DFT results

Formula & Space group & experiment & Functional & Volume per atom [Å3/atom] \\
\hline
Ba6Mg6In4GaGe & P-62m & - & mBEEF & 32.7 \\
Co$_3$RuSi$_4$Zr$_4$ & P$\bar{1}$ & - & r2SCAN+rVV10 & 14.9 \\
CMoW & P$\bar{3}$m1 & - & r2SCAN+SOC & 12.5 \\
Pd$_3$RuSc$_4$ & P4/mmm & - & r2SCAN meta-GGA & 17.4 \\
wulfenite (PbMoO4) & I41/a & volume = 14.90 Å³/atom (diffraction) & DFT (PBEsol) & 14.6 \\
CoPt & P4/nmm & CoPt (P4/mmm): volume = 13.34 Å³/atom (diffraction) & DFT (PBEsol) & 12.9 \\
In$_5$P$_3$Sb$_2$ & C2 & - & DFT (PBEsol) & 28.7 \\
As$_3$Mg$_2$Ni$_{10}$P & C2 & - & HSE06 hybrid DFT & 12.9 \\
BaPtZn & P6$_3$/mmc & - & PET-OMat-S (machine-learned potential) & 26.9 \\
BaCa2MgSn2O8 & P-3 & - & optPBE-vdW & 15.0 \\
Ag$_2$BiK$_4$Sb & Amm2 & - & PET-OMAD-S (machine-learned potential) & 33.8 \\
Al$_5$Co$_4$Ru & P4/mmm & - & DFT (PBEsol) & 11.7 \\